r2SCAN run on orthorhombic Ga₅As₃Se₃ [No. 25], substitutional Sn on the Ga site (Sn_Ga) (next to 3 As and 1 Se), substituted fraction x = 1/30 finished: lattice constant a = 3.976 Å, lattice constant b = 11.89 Å, lattice constant c = 5.672 Å, mean distance from the doped site to its 4 nearest neighbours = 2.608 Å, change in volume per atom = 1.360 %
r2SCAN run on palmierite-type strontium orthovanadate, substitutional Br on the O site (Br_O) (2-fold site), substituted fraction x = 1/16 finished: lattice constant a = 5.681 Å, lattice constant c = 20.73 Å, change in volume per atom = 5.675 %
r2SCAN run on rhombohedral Y₃MgO [No. 166], substitutional Pb on the Mg site (Pb_Mg), substituted fraction x = 1/7 finished: lattice constant a = 6.821 Å, lattice constant c = 8.352 Å, mean distance from the doped site to its 12 nearest neighbours = 3.413 Å, change in volume per atom = -0.760 %
r2SCAN run on rhombohedral AuTa₁₄S₂ [No. 148], substitutional Te on the S site (Te_S), substituted fraction x = 1/4 finished: lattice constant a = 7.485 Å, lattice constant c = 18.54 Å, mean distance from the doped site to its 6 nearest neighbours = 2.669 Å, change in volume per atom = 2.119 %
r2SCAN run on hexagonal Cu₃Pd₂Ba [No. 191], substitutional Ag on the Pd site (Ag_Pd), substituted fraction x = 1/12 finished: lattice constant a = 5.421 Å, lattice constant c = 4.187 Å, mean distance from the doped site to its 6 nearest neighbours = 2.640 Å, change in volume per atom = 0.588 %
r2SCAN run on tetragonal Sn₃CdTe₄ [No. 123] finished: lattice constant a = 4.454 Å, lattice constant c = 12.57 Å, density = 6.518 g/cm³, mean distance to the nearest neighbour = 3.104 Å, mean distance from Cd to its 6 nearest neighbours = 3.128 Å
r2SCAN run on orthorhombic Pd₂Ca₂Si [No. 43] finished: lattice constant a = 9.906 Å, lattice constant b = 15.15 Å, lattice constant c = 5.598 Å
r2SCAN run on tetragonal bismuth cuprate [No. 139], substitutional In on the Cu site (In_Cu), substituted fraction x = 1/5 finished: lattice constant a = 3.988 Å, lattice constant c = 12.36 Å, mean distance from the doped site to its 4 nearest neighbours = 2.078 Å, change in volume per atom = 2.453 %
PBEsol run on rhombohedral Sn₂Co₃Ti₂ [No. 160], substitutional Cu on the Co site (Cu_Co) (site 3 of 3), substituted fraction x = 1/12 finished: lattice constant a = 4.200 Å, lattice constant c = 20.39 Å, mean distance from the doped site to its 14 nearest neighbours = 2.758 Å, change in volume per atom = 0.518 %
r2SCAN run on Sr3Rh4Bi4 [I-42m], Cu substituting for Rh, 1 in 12 finished: lattice constant a = 8.310 Å, lattice constant c = 8.315 Å, mean distance from the doped site to its 7 nearest neighbours = 2.759 Å, change in volume per atom = -0.116 %
r2SCAN run on orthorhombic Ga₂GeO₅ [No. 58], substitutional Cd on the Ga site (Cd_Ga) (6-fold site), substituted fraction x = 1/8 finished: lattice constant a = 8.169 Å, lattice constant b = 8.368 Å, lattice constant c = 5.916 Å, mean distance from the doped site to its 6 nearest neighbours = 2.201 Å, change in volume per atom = 2.872 %
PBEsol run on tetragonal FeRu₂Nb [No. 123] finished: lattice constant a = 3.102 Å, lattice constant c = 5.890 Å, density = 10.28 g/cm³, mean distance to the nearest neighbour = 2.625 Å, shortest distance between two atoms = 2.608 Å
PBEsol run on orthorhombic barium metatitanate [No. 20], substitutional Pd on the Ti site (Pd_Ti) (site 1 of 2), substituted fraction x = 1/6 finished: lattice constant a = 5.694 Å, lattice constant b = 9.862 Å, lattice constant c = 13.86 Å, mean distance from the doped site to its 6 nearest neighbours = 2.000 Å, change in volume per atom = -0.349 %
r2SCAN run on orthorhombic AlPd₄La [No. 65], substitutional Ba on the La site (Ba_La), substituted fraction x = 1/6 finished: lattice constant a = 5.690 Å, lattice constant b = 8.757 Å, lattice constant c = 4.415 Å, mean distance from the doped site to its 18 nearest neighbours = 3.396 Å, change in volume per atom = 0.903 %
PBEsol run on monoclinic Ba₅Sb₄ [No. 14], substitutional Ra on the Ba site (Ra_Ba) (site 1 of 3), substituted fraction x = 1/20 finished: lattice constant a = 9.882 Å, lattice constant b = 9.018 Å, lattice constant c = 8.979 Å, mean distance from the doped site to its 6 nearest neighbours = 3.626 Å, change in volume per atom = 0.455 %
r2SCAN run on orthorhombic AgAu₃Sr₂ [No. 69] finished: lattice constant a = 7.810 Å, lattice constant b = 9.521 Å, lattice constant c = 16.53 Å, density = 9.448 g/cm³, mean distance to the nearest neighbour = 2.941 Å, mean distance from Sr to its 12 nearest neighbours = 3.374 Å
r2SCAN run on triclinic Hg₂Cd₄Mg₂AsTe₇ [No. 1], short dopant–dopant distance finished: lattice constant a = 9.103 Å, lattice constant b = 9.127 Å, lattice constant c = 14.53 Å, shortest distance between the two As atoms = 4.269 Å
PBEsol run on TaNi2Al, (110) film, about 13 Å thick finished: lattice constant a = 4.186 Å, lattice constant b = 5.920 Å, mean distance to the nearest neighbour = 2.489 Å, height between the outermost atoms = 10.53 Å
r2SCAN run on orthorhombic ditantalum pentoxide [No. 55] finished: lattice constant a = 5.642 Å, lattice constant b = 12.02 Å, lattice constant c = 3.569 Å, density = 6.063 g/cm³, mean distance to the nearest neighbour = 1.863 Å, mean distance from Ta to its 5 nearest neighbours = 1.927 Å [measured: Ta2O5 (phase not stated): density = 8.2 g/cm³ (printed as specific gravity)]
r2SCAN run on HgZn2Te3 [Cm], Cl substituting for Te (site 1 of 6), 1 in 18 finished: lattice constant a = 16.43 Å, lattice constant b = 4.400 Å, lattice constant c = 10.60 Å, mean distance from the doped site to its 4 nearest neighbours = 2.864 Å, change in volume per atom = 0.377 %
r2SCAN run on Ti3Rh2Au [P4/mmm] finished: lattice constant a = 2.940 Å, lattice constant c = 10.77 Å
r2SCAN run on hexagonal SnTi₄C₂Se [No. 187], substitutional Mo on the Ti site (Mo_Ti) (site 1 of 2), substituted fraction x = 1/16 finished: lattice constant a = 3.223 Å, lattice constant c = 12.63 Å, mean distance from the doped site to its 3 nearest neighbours = 2.158 Å, change in volume per atom = 0.192 %
r2SCAN run on HfZrCSb [P63mc] finished: lattice constant a = 3.439 Å, lattice constant c = 13.80 Å
r2SCAN run on Ti2AlC MAX phase [P63/mmc], F substituting for C, 1 in 8 finished: lattice constant a = 3.049 Å, lattice constant c = 13.71 Å, mean distance from the doped site to its 6 nearest neighbours = 2.212 Å, change in volume per atom = -0.435 %
HSE06 run on monoclinic Al₃Ga₄N₇ [No. 8], substitutional Mn on the Al site (Mn_Al) (site 2 of 3), Mn doping level: 11.1% finished: lattice constant a = 13.60 Å, lattice constant b = 3.162 Å, lattice constant c = 7.697 Å, mean distance from the doped site to its 4 nearest neighbours = 1.970 Å, change in volume per atom = 0.630 %
r2SCAN run on chalcopyrite CdGeAs2 [I-42d], Pb substituting for Cd, 1 in 8 finished: lattice constant a = 6.056 Å, lattice constant c = 11.30 Å, mean distance from the doped site to its 4 nearest neighbours = 2.838 Å, change in volume per atom = 2.361 %
r2SCAN run on monoclinic MoPAs [No. 12] finished: lattice constant a = 8.801 Å, lattice constant b = 3.258 Å, lattice constant c = 7.608 Å
PBEsol run on BaAuNiSn2, (100) film, about 9 Å thick (on the ordered crystal's own axes) finished: lattice constant a = 4.687 Å, lattice constant b = 10.51 Å, mean distance to the nearest neighbour = 2.756 Å, height between the outermost atoms = 7.515 Å
r2SCAN run on rhombohedral Ga₃Ni₄Mg [No. 166], substitutional In on the Ga site (In_Ga) (8-fold site), substituted fraction x = 1/12 finished: lattice constant a = 4.132 Å, lattice constant c = 20.24 Å, mean distance from the doped site to its 8 nearest neighbours = 2.583 Å, change in volume per atom = 1.719 %
PBEsol run on KAuHgS2 [P-1] finished: lattice constant a = 5.468 Å, lattice constant b = 6.706 Å, lattice constant c = 7.312 Å
r2SCAN run on cubic Rh₇Mg₄As₆ [No. 229] finished: lattice constant a = 8.085 Å [measured: a = 8.066 Å (X-ray diffraction)]
r2SCAN run on tetragonal VNbGe₂Sb₂ [No. 99], substitutional Zr on the Nb site (Zr_Nb), substituted fraction x = 1/4 finished: lattice constant a = 3.694 Å, lattice constant c = 8.118 Å, mean distance from the doped site to its 9 nearest neighbours = 2.875 Å, change in volume per atom = 1.343 %